First-principles data

compound	space group	system	functional	remark	result	measured
GePN3	Amm2	-	PET-OMat-S (machine-learned potential)	-	enthalpy of formation -0.2 eV per atom	-
WTaC$_2$	P3m1	uniaxially strained by -2.4% along [1$\bar{1}$00]	r2SCAN meta-GGA	-	atomic volume 13 Å³ per atom	-
Ga$_2$InAs$_3$	P3m1	(10$\bar{1}$0) biaxial strain, ε$_∥$ = +1.6%, ε$_⊥$ = 0	PET-MAD-S 1.6+D3(BJ) (machine-learned potential)	without LO-TO splitting	highest optical phonon frequency at Γ 247 cm-1	-
Al$_3$Ni$_2$Ge	Fd$\bar{3}$m	-	DFT (PBE)	-	cell parameter a 11.01 angstrom	-
TaW2	Fmmm	+2% uniaxial strain along [100], other dimensions held	SevenNet-l3i5 (machine-learned potential)	-	strain energy 7.854 meV/atom; stress along the uniaxial loading direction (positive for tension) 7.337 GPa	-
TiZrN$_2$	R$\bar{3}$m	(0001)-plane biaxial strain: -1.5%	DFT (PBEsol)	-	out-of-plane strain ε$_⊥$ for the (0001) orientation 1.201 %	-
HgCdS$_2$	P3m1	P3m1 chemical order, 17% hetero-pairs	DFT (PBEsol)	doubtful: the gap is so narrow that the bands may be crossed or inverted	calculated energy band gap 0.1 eV	-
Al$_3$PdNiNd	P6$_3$/mmc	-	DFT (PBEsol)	-	enthalpy of formation -0.7 eV per atom	-
SnGeSb$_4$Te$_8$	C2/m	-	DFT-LDA	doubtful: it includes the strain energy of another functional's geometry	enthalpy of formation -0.1 eV per atom	-
filled skutterudite Ru$_4$LaP$_{12}$	-	-	optB88-vdW	-	atomic volume 16 Å³ per atom	-
HgZnSe2	P3m1	-	DFT (PBEsol)	-	density 6.879 g/cm^3; average nearest-neighbor distance 2.503 angstrom; cell parameter a 4.145 angstrom; cell length c 6.877 angstrom; average Se-site bond length (4 nearest neighbors) 2.557 angstrom	-
PbZrSrBaO$_6$	Pmmm	at the lattice parameters of BaSrZrTiO$_6$	rVV10+U	doubtful	harmonic mean of the directional hole effective masses 0.793 m₀	-
Si$_4$C$_3$Ge	P3m1	-	DFT-LDA	doubtful: it includes the strain energy of another functional's geometry	enthalpy of formation 0.1 eV per atom	-
Sr2VP2O9	Cc	-	r2SCAN meta-GGA	-	net magnetic moment μ 0.1 μB/atom	-
GaInSc$_2$O$_6$	Cm	-	DFT (PBEsol)	-	electron effective mass 0.40 m₀	-
CoNiSi2	Pmn21	-	DFT (PBEsol)	-	D(E) averaged from about 0.2 eV below to about 0.2 eV above E$_F$ 0.315 states/eV per atom	-
ZnMgO$_2$	P3m1	uniaxially strained by -3% along [0001]	TPSS	-	calculated energy band gap 2.0 eV	ZnMgO2 (alloy, P63mc): band gap = 4.5 eV (film)
NiCoMn$_2$	Fm$\bar{3}$m	at a pressure of 6 GPa	DFT (PBEsol)	-	net magnetic moment μ 2.2 μB/atom	-
HfGe3Se6S2	-	sheet	WC	-	calculated energy band gap 0.0 eV	-
Hf2InC MAX phase	P63/mmc	+2.4% uniaxial strain along [1-100], other dimensions held	DFT-LDA	-	D(E) averaged from about 0.2 eV below to about 0.2 eV above E$_F$ 0.253 states/eV per atom	-
HfSi2GeO8	Cm	-	DFT (PBE)	-	calculated minimum direct energy gap 3.703 eV	-
zinc-blende GaAs	F-43m	-1.2% biaxial strain in the (110) plane	PET-MAD-S 1.6 (machine-learned potential)	-	strain energy 2.995 meV/atom; mean biaxial stress (tension positive) -1.752 GPa	-
Si-II	-	uniaxially strained by +1.5% along [110]	GFN1-xTB (tight binding)	-	minimum optical phonon frequency ω$_{min}$ at the Γ point (imaginary modes negative) 126.9 cm-1	-
hexagonal FeGe	P6/mmm	spin-restricted	DFT-LDA	-	calculated energy band gap 0.0 eV	FeGe (hexagonal kagome (CoSn type), P6/mmm): band gap = 0 eV (metallic, no gap)
PtPdZn2	Pmmm	-1% biaxial strain in the (001) plane	PET-OMAD-S (machine-learned potential)	-	strain energy 2.349 meV/atom; mean biaxial stress (tension positive) -2.729 GPa	-
InAg	P4/mmm	(001)-plane biaxial strain: +2.4%	revPBE+D3(BJ)	-	atomic volume 20 Å³ per atom	-
WV$_2$CN$_2$	Amm2	(001)-plane biaxial strain: +4.5%	DFT (PBEsol)	-	atomic volume 10 Å³ per atom	-
high quartz (SiO$_2$)	-	+2.4% axial strain along [1$\bar{1}$00] at fixed cross-section	HSE06@PBE	-	calculated minimum direct energy gap 7.480 eV	unstrained SiO2 (P42/mnm): optical gap = 8.75 eV (single crystal, 290 K, optical absorption threshold)
NiFeB$_2$	Amm2	(001)-plane biaxial strain: -2.4%	DFT (PBE)	-	atomic volume 8 Å³ per atom	-
ZnCdLi$_6$	R$\bar{3}$m	-	MACE-MPA-0 (machine-learned potential)	-	minimum optical phonon frequency ω$_{min}$ at the Γ point (imaginary modes negative) 57.77 cm-1	-
Ru$_6$GeAs	R$\bar{3}$m	-	DFT-LDA	-	atomic volume 14 Å³ per atom	-
AlScO$_3$	R$\bar{3}$c	at a pressure of 5 GPa	AM05	doubtful: the differences between the cells may be largely numerical noise or rounding	harmonic mean of the directional hole effective masses 0.916 m₀	-